Calculated properties

formula	space group	case	method	result	experimental value
Ba3Re2NiO9	P63/mmc	-	DFT (r2SCAN)	largest local magnetic moment (spin contribution) 1.730 Bohr magnetons	-
RbLiTa2O6	Pmm2	ε_[100] = +2%, uniaxial	GW (G0W0@PBE)	calculated smallest direct gap 3.506 eV	-
TaSbS5	Cmcm	-	DFT-PBE	density of states N(E) averaged over approximately E_F ± 0.4 eV 0.668 states/eV per atom	-
Fe4CoNi	Pm	-	PW91	net magnetization 2.02 μ_B/atom	-
Sc2InGaSe6	P-6m2	-	DFT-PBEsol	volume per atom 25.2 A^3/atom	-
ordered RuGe0.75Si0.25	R3	biaxial ε_∥ = -1.5%, (0001) plane	SevenNet-0+D3(BJ) (machine-learned potential)	total energy per atom referenced to zero strain 4.475 meV atom⁻¹; mean in-plane stress σ_∥ (positive = tensile) -3.611 GPa	-
Sc6YN7	R-3m	-	WC	density of states N(E) averaged over approximately E_F ± 0.4 eV 0.042 states/eV per atom	-
In2Ga2Se3Te	P3m1	biaxial ε_∥ = -2.4%, (0001) plane	PET-MAD-S 1.6+D3(BJ) (machine-learned potential)	volume per atom 27.3 A^3/atom	-
HfPtS4	P2/m	-	DFT (LDA)	m_e* 0.43 m0	-
hcp Zr	-	-	PET-OMat-S (machine-learned potential)	arithmetic mean of the Voigt and Reuss shear moduli 28.43 GPa; polycrystalline Young's modulus (Hill) 77.07 GPa; C11 121.9 GPa; C12 76.35 GPa; C13 61.84 GPa; C33 157.7 GPa	shear modulus 34.5 GPa (hcp), Young's modulus 98 GPa (hcp), C11 143.5 GPa (single crystal, 300 K), C12 72.8 GPa (single crystal, ultrasonic), C13 65 GPa (hexagonal, single crystal, 298 K), C33 165 GPa (hexagonal, single crystal, 298 K)
In3ScAl2N6	P31m	-	DFT-PBEsol	volume per atom 13.4 A^3/atom	-
ordered Hf0.5Ti0.5Si2	Amm2	ε_[100] = -0.75%, uniaxial	revPBE	volume per atom 15.6 A^3/atom	-
Au2Ta2P3Cl3	Amm2	-	MACE-MPA-0 (machine-learned potential)	frequency of the lowest Γ-point optical mode (negative values denote imaginary frequencies) 25.51 cm^-1	-
TiSiO4	Cc	at the lattice parameters of GeSiO4	hybrid DFT (HSE06)	calculated smallest direct gap 5.727 eV	-
Sn2Mo2SSe7	P3m1	-1.6% biaxial strain in the (11-20) plane	rev-vdW-DF2	ε_⊥ (normal to the (11-20) plane) 1.070 %	-
LiPtAuGa	F-43m	-	PET-OMAD-S (machine-learned potential)	formation enthalpy -0.47 eV/atom	-